{"formula": "tetragonal HfI", "sg": "P4/nmm", "xc": "rev-vdW-DF2", "volume [Å³ per atom]": 30.1}
{"formula": "Ruddlesden-Popper Sr2SnO4", "sg": "I4/mmm", "xc": "r²SCAN+rVV10", "volume [Å³ per atom]": 14.7}
{"formula": "cubic HfOs3B", "sg": "Pm-3m", "xc": "DFT-r2SCAN", "volume [Å³ per atom]": 13.9}
{"formula": "tetragonal CuZn2GaTe4", "sg": "I-42m", "xc": "DFT-HSE06", "volume [Å³ per atom]": 28.4}
{"formula": "hexagonal B2As4O9", "sg": "P63", "xc": "r²SCAN+rVV10", "volume [Å³ per atom]": 15.1}
{"formula": "orthorhombic Ca3Ti2ON4", "sg": "Immm", "xc": "r²SCAN+rVV10", "volume [Å³ per atom]": 13.6}
{"formula": "AgTe", "sg": "Pnma", "xc": "r²SCAN+rVV10", "volume [Å³ per atom]": 25.9, "experiment": "volume 25.74 Å³/atom (diffraction)"}
{"formula": "NaAcTi2O6", "sg": "R3", "xc": "rev-vdW-DF2", "volume [Å³ per atom]": 12.0}
{"formula": "monoclinic Cs3BN2", "sg": "C2/c", "xc": "r²SCAN+rVV10", "volume [Å³ per atom]": 24.7}
{"formula": "hexagonal Zr2ZnC", "sg": "P63/mmc", "xc": "DFT-PBEsol", "volume [Å³ per atom]": 16.6}
{"formula": "tetragonal Ca5TlGe2", "sg": "I4/mcm", "xc": "DFT-r2SCAN", "volume [Å³ per atom]": 29.1}
{"formula": "orthorhombic CsNaRhH5", "sg": "Ama2", "xc": "DFT-r2SCAN", "volume [Å³ per atom]": 18.0}